{"formula": "Sn3O4 (tin oxide)", "sg": "P21/c", "case": "Ga atom occupying a Sn lattice site (3-fold site), 1 in 12", "xc": "DFT (LDA)", "remark": "doubtful", "calculated largest E_g near the Fermi energy [eV]": 0.667, "lab value": "Sn3O4 (P21/c): band gap 2.61 eV (nanostructure, diffuse reflectance)"}
{"formula": "NaInTiF6", "sg": "P312", "xc": "DD-r2SCANH", "calculated largest E_g near the Fermi energy [eV]": 6.292, "calculated gap between the highest occupied and lowest unoccupied levels [eV]": 6.292}
{"formula": "CdHg2S3 (cadmium mercury sulfide)", "sg": "Cc", "case": "Se atom occupying a S lattice site (site 3 of 3), 1 in 18", "xc": "ωB97X", "calculated largest E_g near the Fermi energy [eV]": 5.446, "calculated gap between the highest occupied and lowest unoccupied levels [eV]": 5.446}
{"formula": "ScAl5N6 (scandium aluminum nitride)", "sg": "P-4m2", "case": "neutral H in an interstitial position, 48-atom cell", "xc": "rSCAN", "calculated largest E_g near the Fermi energy [eV]": 2.796, "calculated gap between the highest occupied and lowest unoccupied levels [eV]": 0.000}
{"formula": "beta′-MoO3", "sg": "P21/c", "xc": "HSE12", "calculated largest E_g near the Fermi energy [eV]": 3.209, "calculated gap between the highest occupied and lowest unoccupied levels [eV]": 3.209, "lab value": "MoO3 (Pnma): optical gap 3.05 eV (approximate)"}
{"formula": "As7 In8 Sb1", "sg": "P-4m2", "case": "neutral antisite As on the In sublattice (next to 3 As and 1 Sb), 32-atom cell", "xc": "PBE0", "calculated largest E_g near the Fermi energy [eV]": 1.253, "calculated gap between the highest occupied and lowest unoccupied levels [eV]": 1.253}
{"formula": "AgAlTe2", "sg": "I-42d", "case": "Sn substituting for Te, 1 in 16", "xc": "DFT-HSE06", "remark": "doubtful", "calculated largest E_g near the Fermi energy [eV]": 0.969, "lab value": "undoped AgAlTe2 (chalcopyrite, I-42d): band gap 2.27 eV (direct)"}
{"formula": "CsLi2BiBr6", "sg": "R-3", "case": "Ge substituting for Bi, 1 in 4", "xc": "ωB97X", "remark": "doubtful", "calculated largest E_g near the Fermi energy [eV]": 5.077}
{"formula": "K3InP2 (potassium indium phosphide)", "sg": "Ibam", "xc": "DFT-PBEsol", "calculated largest E_g near the Fermi energy [eV]": 0.831, "calculated gap between the highest occupied and lowest unoccupied levels [eV]": 0.831}
{"formula": "ε-GaSe", "case": "Rh atom occupying a Ga lattice site (site 1 of 2), 1 in 16", "xc": "HSE06+D3(BJ)", "calculated largest E_g near the Fermi energy [eV]": 0.281, "calculated gap between the highest occupied and lowest unoccupied levels [eV]": 0.000, "lab value": "undoped GaSe (P-6m2): band gap 2.03 eV (300 K, quoted from Bube 1960)"}
{"formula": "Ga6 P5 Sb1", "sg": "Cm", "xc": "DFT-r2SCAN", "calculated largest E_g near the Fermi energy [eV]": 0.757, "calculated gap between the highest occupied and lowest unoccupied levels [eV]": 0.757}
{"formula": "Cs4TlCl5 (cesium thallium chloride)", "sg": "I4", "xc": "DFT-HSE06", "calculated largest E_g near the Fermi energy [eV]": 5.276, "calculated gap between the highest occupied and lowest unoccupied levels [eV]": 5.276}
{"formula": "ZnInPS", "sg": "R3m", "case": "Ag substituting for Zn, 1 in 7", "xc": "DFT-HSE06", "calculated largest E_g near the Fermi energy [eV]": 1.756, "calculated gap between the highest occupied and lowest unoccupied levels [eV]": 0.000}
{"formula": "wolframite-type ScTaO4", "sg": "P2/c", "case": "Hf substituting for Ta, 1 in 4", "xc": "DFT-HSE06", "calculated largest E_g near the Fermi energy [eV]": 5.160, "net spin magnetization integrated over the cell [μ_B]": 1, "maximum local spin moment [μ_B]": 0.276}
{"formula": "Li5PbNb2O8 (lithium lead niobium oxide)", "sg": "P2", "case": "close pair", "xc": "TM", "remark": "doubtful: the moment doesn't fit the electron count, so bands are partly filled on this k-mesh", "calculated largest E_g near the Fermi energy [eV]": 1.891, "calculated gap between the highest occupied and lowest unoccupied levels [eV]": 0.000}
{"formula": "rhombohedral silver fulminate (AgNCO)", "xc": "DSH", "calculated largest E_g near the Fermi energy [eV]": 5.883, "calculated gap between the highest occupied and lowest unoccupied levels [eV]": 5.883}
{"formula": "Ga2PAs", "sg": "Pm", "case": "Se substituting for P (site 2 of 4), 12.5% Se", "xc": "DFT-HSE06", "calculated largest E_g near the Fermi energy [eV]": 1.364, "calculated gap between the highest occupied and lowest unoccupied levels [eV]": 0.000, "lab value": "undoped Ga2PAs (alloy, F-43m): band gap 2.0 eV (300 K)"}
{"formula": "TiGeO4", "sg": "Pmmm", "case": "F substituting for O (next to 1 Ge and 2 Ti), 1 in 24", "xc": "r2SCAN+rVV10", "calculated largest E_g near the Fermi energy [eV]": 1.716, "calculated gap between the highest occupied and lowest unoccupied levels [eV]": 0.186}
{"formula": "Cl3 H4 K1 Mn1 O2", "sg": "P-1", "xc": "r2SCAN0", "calculated largest E_g near the Fermi energy [eV]": 6.201, "calculated gap between the highest occupied and lowest unoccupied levels [eV]": 6.201, "maximum local spin moment [μ_B]": 4.620}
{"formula": "Sc2GaAlN4 (scandium gallium aluminum nitride)", "sg": "I-4", "case": "In atom occupying an Al lattice site, 1 in 4", "xc": "GW (G₀W₀@r2SCAN)", "calculated largest E_g near the Fermi energy [eV]": 3.914, "calculated gap between the highest occupied and lowest unoccupied levels [eV]": 3.914}
{"formula": "Al1 K1 O4 Si1", "sg": "I-4", "case": "neutral antisite Si on the Al sublattice, 28-atom cell", "xc": "DFT-HSE06", "calculated largest E_g near the Fermi energy [eV]": 6.142, "calculated gap between the highest occupied and lowest unoccupied levels [eV]": 0.000}
{"formula": "haydeeite (MgH6Cu3O6Cl2)", "case": "P atom occupying an O lattice site, 1 in 18", "xc": "HSEsol", "calculated largest E_g near the Fermi energy [eV]": 1.815, "calculated gap between the highest occupied and lowest unoccupied levels [eV]": 1.815, "net spin magnetization integrated over the cell [μ_B]": 8, "maximum local spin moment [μ_B]": 0.766}
{"formula": "Tl3TaS4 (thallium tantalum sulfide)", "sg": "I-43m", "case": "Hg atom occupying a Tl lattice site, 1 in 12", "xc": "B1WC", "calculated largest E_g near the Fermi energy [eV]": 1.348, "calculated gap between the highest occupied and lowest unoccupied levels [eV]": 0.920, "net spin magnetization integrated over the cell [μ_B]": 1, "maximum local spin moment [μ_B]": 0.322, "lab value": "undoped Tl3TaS4 (I-43m): band gap 2.7 eV (optical absorption edge)"}
{"formula": "KLi2F3 (potassium lithium fluoride)", "sg": "I4/mmm", "case": "neutral vacancy on the F sublattice (4-fold site), 54-atom cell", "xc": "DFT-HSE06", "calculated largest E_g near the Fermi energy [eV]": 6.674, "calculated gap between the highest occupied and lowest unoccupied levels [eV]": 1.919, "net spin magnetization integrated over the cell [μ_B]": 1, "maximum local spin moment [μ_B]": 0.016}
{"formula": "Al3 Ga2 P2 Sb3", "sg": "R3m", "xc": "MN12-SX", "calculated largest E_g near the Fermi energy [eV]": 1.050, "calculated gap between the highest occupied and lowest unoccupied levels [eV]": 1.050}
{"formula": "CuGaO2", "sg": "Pna21", "case": "In substituting for Ga, 12.5% In", "xc": "DFT-HSE06", "remark": "doubtful: the cell isn't fully relaxed", "calculated largest E_g near the Fermi energy [eV]": 1.075, "calculated gap between the highest occupied and lowest unoccupied levels [eV]": 1.075, "lab value": "undoped CuGaO2 (Pna21): band gap 1.47 eV (powder, diffuse reflectance absorption edge)"}
{"formula": "Al6 As3 In2 P5", "sg": "P3m1", "xc": "GW (G₀W₀@r2SCAN)", "calculated largest E_g near the Fermi energy [eV]": 1.401, "calculated gap between the highest occupied and lowest unoccupied levels [eV]": 1.401}
{"formula": "RbInW2O8 (rubidium indium tungsten oxide)", "sg": "P-3m1", "case": "P atom occupying an O lattice site (1-fold site), 12.5% P", "xc": "PBEsol0", "calculated largest E_g near the Fermi energy [eV]": 2.620, "calculated gap between the highest occupied and lowest unoccupied levels [eV]": 0.000, "net spin magnetization integrated over the cell [μ_B]": 1, "maximum local spin moment [μ_B]": 0.453}
{"formula": "MgHgTe2 (magnesium mercury telluride)", "sg": "Pmn21", "case": "Ag atom occupying a Hg lattice site, 1 in 8", "xc": "DFT (LDA)", "calculated largest E_g near the Fermi energy [eV]": 0.505, "calculated gap between the highest occupied and lowest unoccupied levels [eV]": 0.000}
{"formula": "intermetallic MgNbOsGa", "sg": "F-43m", "case": "Sc atom occupying a Mg lattice site, 1 in 8", "xc": "DFT-HSE06", "calculated largest E_g near the Fermi energy [eV]": 0.699, "calculated gap between the highest occupied and lowest unoccupied levels [eV]": 0.000}
{"formula": "delafossite CuAlO2", "sg": "R-3m", "case": "Be atom occupying an Al lattice site, 1 in 7", "xc": "DD-RSH-CAM", "remark": "doubtful: the run may have ended in a false, metastable or unconverged electronic or spin state", "calculated largest E_g near the Fermi energy [eV]": 0.782, "calculated gap between the highest occupied and lowest unoccupied levels [eV]": 0.000, "maximum local spin moment [μ_B]": 0.328}
{"formula": "Al6 As1 P3 Sb2", "sg": "P3m1", "case": "Si atom occupying an Al lattice site (site 4 of 6), 1 in 18", "xc": "TASK", "calculated largest E_g near the Fermi energy [eV]": 1.237, "calculated gap between the highest occupied and lowest unoccupied levels [eV]": 0.000}